{"formula": "ScGe2TaO8", "sg": "#82", "xc": "SevenNet-l3i5+D3(BJ) (machine-learned potential)", "volume [Å³/atom]": 10.1}
{"formula": "4H-Ag", "sg": "#194", "xc": "PBE", "volume [Å³/atom]": 17.9, "measured": "volume = 18.04 Å³/atom (diffraction)"}
{"formula": "AlGaNAs", "sg": "#156", "xc": "MACE-MPA-0 (machine-learned potential)", "volume [Å³/atom]": 16.2}
{"formula": "beta-Sn", "xc": "MACE-MPA-0 (machine-learned potential)", "volume [Å³/atom]": 28.4, "measured": "volume = 27.06 Å³/atom (298 K, diffraction)"}
{"formula": "CoYO3", "sg": "#167", "xc": "PBE", "volume [Å³/atom]": 10.4}
{"formula": "Mg3ZnO4", "sg": "Pmmm", "xc": "r2SCAN", "volume [Å³/atom]": 9.4}
{"formula": "Ta2NbVO10", "sg": "Pm", "xc": "r2SCAN", "volume [Å³/atom]": 16.4}
{"formula": "Ce7La", "sg": "#225", "xc": "PBEsol", "volume [Å³/atom]": 24.6}
{"formula": "CuLaOSe", "sg": "#129", "xc": "MACE-MPA-0 (machine-learned potential)", "volume [Å³/atom]": 18.4, "measured": "volume = 18.19 Å³/atom (diffraction)"}
{"formula": "AgPd2Ti", "sg": "#59", "xc": "PBE", "volume [Å³/atom]": 15.8}
{"formula": "ordered Hf0.5Zr0.5Se1.5Te0.5", "sg": "#11", "xc": "PBE+D3(BJ)", "volume [Å³/atom]": 25.5}
{"formula": "TaSiC2", "sg": "#186", "xc": "MACE-MPA-0 (machine-learned potential)", "volume [Å³/atom]": 12.5}
{"formula": "AlCrB3", "sg": "#8", "xc": "PET-OMat-S (machine-learned potential)", "volume [Å³/atom]": 9.1}
{"formula": "wurtzite InN", "xc": "PET-MAD-S 1.6 (machine-learned potential)", "volume [Å³/atom]": 15.5, "measured": "volume = 15.39 Å³/atom (diffraction)"}
{"formula": "Pt5Pd3", "sg": "#139", "xc": "EAM (force field)", "volume [Å³/atom]": 14.8}
{"formula": "AgMg2Li", "sg": "#225", "xc": "PET-MAD-S 1.6 (machine-learned potential)", "volume [Å³/atom]": 18.1}
{"formula": "HfCe3O8", "sg": "#221", "xc": "PBE", "volume [Å³/atom]": 12.9}
{"formula": "Ni2YB2C", "sg": "#139", "xc": "PBE", "volume [Å³/atom]": 10.9}
{"formula": "Na4K4AsPCl2", "sg": "#6", "xc": "PET-OMat-S (machine-learned potential)", "volume [Å³/atom]": 31.0}
{"formula": "GaIn5As6", "sg": "#8", "xc": "PBE", "volume [Å³/atom]": 28.6}
{"formula": "ScInO3", "sg": "#12", "xc": "PET-OMat-S (machine-learned potential)", "volume [Å³/atom]": 13.1}
{"formula": "ordered Cd0.75Zn0.25Se0.5S0.5", "sg": "#25", "xc": "Stillinger-Weber (force field)", "volume [Å³/atom]": 24.9}
{"formula": "HfN", "sg": "#71", "xc": "PET-OMat-S (machine-learned potential)", "volume [Å³/atom]": 11.6, "measured": "HfN (Fm-3m): volume = 11.53 Å³/atom (diffraction)"}
{"formula": "ordered Sr0.5Ca0.5TiO3", "sg": "#121", "xc": "r2SCAN", "volume [Å³/atom]": 11.6}